DFT results

| formula | symmetry | method | result | experimental value |
|---|---|---|---|---|
| TlInCr2O8 | P-3m1 | r2SCAN shifted to the HSE06 gap | refractive index in the long-wavelength limit 2.03; optical dielectric constant 4.13; real refractive index (589 nm) 2.12; birefringence Δn at long wavelengths 0.021; birefringence at a wavelength of 589 nm 0.012; νd 15 | - |
| NaYTeSe | R3m | r2SCAN+rVV10 shifted to the HSE06 gap | refractive index in the long-wavelength limit 2.49; optical dielectric constant 6.21; real refractive index (589 nm) 2.73; birefringence Δn at long wavelengths 0.149; birefringence at a wavelength of 589 nm 0.253; threshold energy for direct absorption of 1 per micrometer 3.03 eV | - |
| InTaOBr2Cl2 | C2 | r2SCAN+rVV10 shifted to the HSE06 gap | refractive index in the long-wavelength limit 2.30; optical dielectric constant 5.30; real refractive index (589 nm) 2.56; birefringence Δn at long wavelengths 0.247; birefringence at a wavelength of 589 nm 0.534; threshold energy for direct absorption of 1 per micrometer 2.50 eV | - |
| Na2SbO(OH)5 | P-1 | r2SCAN shifted to the HSE06 gap | refractive index in the long-wavelength limit 1.62; optical dielectric constant 2.62; real refractive index (589 nm) 1.64; birefringence Δn at long wavelengths 0.034; birefringence at a wavelength of 589 nm 0.035; νd 54 | - |
| LiGd(CN2)2 | P21/m | r2SCAN shifted to the HSE06 gap | refractive index in the long-wavelength limit 2.05; optical dielectric constant 4.20; real refractive index (589 nm) 2.10; birefringence Δn at long wavelengths 0.457; birefringence at a wavelength of 589 nm 0.500; νd 27 | - |
| MgInCrS4 | Imma | r2SCAN shifted to the HSE06 gap | refractive index in the long-wavelength limit 2.49; optical dielectric constant 6.20; real refractive index (589 nm) 2.67; birefringence Δn at long wavelengths 0.062; birefringence at a wavelength of 589 nm 0.086; threshold energy for direct absorption of 1 per micrometer 2.86 eV | - |
| C24H28F10N2O6 | P-1 | r2SCAN+rVV10 shifted to the HSE06 gap | refractive index in the long-wavelength limit 1.61; optical dielectric constant 2.60; real refractive index (589 nm) 1.64; birefringence Δn at long wavelengths 0.216; birefringence at a wavelength of 589 nm 0.242; νd 33 | - |
| PbAcO2I | P21/m | r2SCAN+rVV10 shifted to the HSE06 gap | refractive index in the long-wavelength limit 2.09; optical dielectric constant 4.38; real refractive index (589 nm) 2.16; birefringence Δn at long wavelengths 0.031; birefringence at a wavelength of 589 nm 0.035; νd 23 | - |
| Ca2MoF8 | C2/m | r2SCAN+U shifted to the HSE06 gap | refractive index in the long-wavelength limit 1.56; optical dielectric constant 2.42; real refractive index (589 nm) 1.57; birefringence Δn at long wavelengths 0.031; birefringence at a wavelength of 589 nm 0.037; νd 43 | - |
| FrPH2 | Pmmn | r2SCAN+rVV10 shifted to the HSE06 gap | refractive index in the long-wavelength limit 1.82; optical dielectric constant 3.31; real refractive index (589 nm) 1.91; birefringence Δn at long wavelengths 0.114; birefringence at a wavelength of 589 nm 0.195; threshold energy for direct absorption of 1 per micrometer 2.62 eV | - |
| Tl2CoF4 | C2/m | r2SCAN+U shifted to the HSE06 gap | refractive index in the long-wavelength limit 1.88; optical dielectric constant 3.52; real refractive index (589 nm) 1.92; birefringence Δn at long wavelengths 0.044; birefringence at a wavelength of 589 nm 0.052; νd 26 | - |
| K2B2S7 | C2/c | r2SCAN shifted to the HSE06 gap | refractive index in the long-wavelength limit 2.04; optical dielectric constant 4.17; real refractive index (589 nm) 2.11; birefringence Δn at long wavelengths 0.296; birefringence at a wavelength of 589 nm 0.341; νd 22 | - |
| C10H24CuN4O14 | P-1 | r2SCAN+rVV10 shifted to the HSE06 gap | refractive index in the long-wavelength limit 1.55; optical dielectric constant 2.41; real refractive index (589 nm) 1.56; birefringence Δn at long wavelengths 0.147; birefringence at a wavelength of 589 nm 0.157; νd 65 | - |
| GaPaMoO6 | P42nm | r2SCAN shifted to the HSE06 gap | refractive index in the long-wavelength limit 2.56; optical dielectric constant 6.56; real refractive index (589 nm) 2.44; birefringence Δn at long wavelengths 0.192; birefringence at a wavelength of 589 nm 0.021; threshold energy for direct absorption of 1 per micrometer 1.70 eV | - |
| Tl2MgCoF6 | Fm-3m | r2SCAN+U shifted to the HSE06 gap | refractive index in the long-wavelength limit 1.77; optical dielectric constant 3.15; real refractive index (589 nm) 1.80; νd 39; threshold energy for direct absorption of 1 per micrometer 5.57 eV; calculated E_onset − Eg 0.57 eV | - |
| Pb2IBrF2 | P4mm | r2SCAN+rVV10 shifted to the HSE06 gap | refractive index in the long-wavelength limit 2.29; optical dielectric constant 5.24; real refractive index (589 nm) 2.40; birefringence Δn at long wavelengths 0.194; birefringence at a wavelength of 589 nm 0.230; νd 16 | - |
| Ca4Mn3AlO10 | Pm | r2SCAN+U shifted to the HSE06 gap | refractive index in the long-wavelength limit 2.09; optical dielectric constant 4.36; real refractive index (589 nm) 2.27; birefringence Δn at long wavelengths 0.064; birefringence at a wavelength of 589 nm 0.138; threshold energy for direct absorption of 1 per micrometer 2.31 eV | - |
| Fr2BaNb2O7 | C2/m | r2SCAN shifted to the HSE06 gap | refractive index in the long-wavelength limit 2.06; optical dielectric constant 4.25; real refractive index (589 nm) 2.11; birefringence Δn at long wavelengths 0.098; birefringence at a wavelength of 589 nm 0.106; νd 27 | - |
| P2NHF4 | P21/c | r2SCAN+rVV10 shifted to the HSE06 gap | refractive index in the long-wavelength limit 1.58; optical dielectric constant 2.50; real refractive index (589 nm) 1.60; birefringence Δn at long wavelengths 0.091; birefringence at a wavelength of 589 nm 0.101; νd 41 | - |
| CsRb2CdCl5 | I4/mcm | r2SCAN+rVV10 shifted to the HSE06 gap | refractive index in the long-wavelength limit 1.65; optical dielectric constant 2.72; real refractive index (589 nm) 1.67; birefringence Δn at long wavelengths 0.013; birefringence at a wavelength of 589 nm 0.014; νd 44 | - |
| SiO2 | P1 | r2SCAN shifted to the HSE06 gap | refractive index in the long-wavelength limit 1.46; optical dielectric constant 2.12; real refractive index (589 nm) 1.46; birefringence Δn at long wavelengths 0.001; birefringence at a wavelength of 589 nm 0.001; νd 90 | SiO2 (amorphous): refractive index = 1.458 (visible), electronic permittivity = 2.13; SiO2 (phase not stated): size of the birefringence = 0.009 |
| PbTe | Cmcm | r2SCAN+rVV10 shifted to the HSE06 gap | refractive index in the long-wavelength limit 4.38; optical dielectric constant 19.2; real refractive index (589 nm) 7.23; birefringence Δn at long wavelengths 0.986; birefringence at a wavelength of 589 nm 2.693; threshold energy for direct absorption of 1 per micrometer 1.46 eV | PbTe (Fm-3m): refractive index = 5.7 (infrared), electronic permittivity = 32.8 |
| Co3VSe4 | R3m | r2SCAN shifted to the HSE06 gap | refractive index in the long-wavelength limit 3.19; optical dielectric constant 10.2; real refractive index (589 nm) 3.78; birefringence Δn at long wavelengths 0.323; birefringence at a wavelength of 589 nm 0.461; threshold energy for direct absorption of 1 per micrometer 1.73 eV | - |
| CaAu2SiTe4 | I222 | r2SCAN+rVV10 shifted to the HSE06 gap | refractive index in the long-wavelength limit 2.99; optical dielectric constant 8.96; real refractive index (589 nm) 3.56; birefringence Δn at long wavelengths 0.413; birefringence at a wavelength of 589 nm 0.718; threshold energy for direct absorption of 1 per micrometer 1.97 eV | - |